According to DFT (PBEsol), TiWO5 [Pm] has an atomic volume of 11.9 Å³ per atom.

According to DFT-LDA, rutile hafnium(IV) oxide [P4₂/mnm] has a B_0 of 243 GPa. As measured, HfO2 (PbCl2 type, Pnma) has a bulk modulus of 340 GPa.

According to DFT (PBE), SiGe₃O₈ [C2] (-2.4% equibiaxial strain in (010)) has a theoretical band gap of 3.64 eV.

According to DFT (PBE), AgHgAsS3 [Cc] (+1% biaxial strain in the (001) plane) has an atomic volume of 23.9 Å³ per atom. When unstrained AgHgAsS3 (Cc) is measured, the volume is 21.86 Å³/atom (diffraction).

At the GFN1-xTB (tight binding) level, WMoS₂Se₂ [Pm] (remark: doubtful: it relaxed to a cell whose proportions differ from the given one's by over 8%) shows a hole eff. mass (directional harmonic avg.) of 0.887 m_e.

At the AM05 level, CoFeB [Ima2] shows a total magnetic moment per atom of 0.97 μ_B/atom.

According to DFT (PBE), rutile ZnF2 [P42/mnm] has an atomic volume of 12.2 Å³ per atom. Experiment gives it a volume of 11.56 Å³/atom (diffraction).

At the DFT (PBEsol) level, Cu₂Ti₃TeP₆O₂₄ [R3] (+1.5% equibiaxial strain in (0001)) shows a theoretical band gap of 0.71 eV.

At the r2SCAN meta-GGA level, Sr₃HfTiO₇ [I4mm] (-2% equibiaxial strain in (110)) shows a unit-cell parameter a of 4.007 Å, a cell length c of 20.16 Å, a theoretical density of 6.172 g/cm³, a mean distance to the closest neighbouring atom of 2.109 Å, a minimum first-shell coordination distance d_min of Hf of 2.004 Å and a longest Hf–X distance (X = first-shell neighbor) of 2.064 Å.

According to DFT (PBEsol), hexagonal diamond elemental silicon has a shear modulus (VRH average) of 60.42 GPa, a Young's modulus (Voigt–Reuss–Hill average) of 149.2 GPa, an energy relative to the Cmcm phase of -83.68 meV atom⁻¹, a ν_H of 0.235 and a Vickers hardness (empirical model) of 9.123 GPa. Experiment gives Si (Fd-3m) a shear modulus of 66.2 GPa, a Young's modulus of 162 GPa, a Poisson's ratio of 0.28 (298 K) and a microindentation hardness of 1150 kgf/mm².

According to DFT (PBE), Pt₂Ni₂GeSi₃ [Pm] (-0.8% equibiaxial strain in (100)) (remark: doubtful) has an E(ε) − E(0) of 1.483 meV atom⁻¹.

At the SCAN level, AgAl [P-6m2] (-0.8% equibiaxial strain in (0001)) shows an atomic volume of 16.0 Å³ per atom. In the lab, unstrained AgAl (R-3m) shows a volume of 17.18 Å³/atom (diffraction).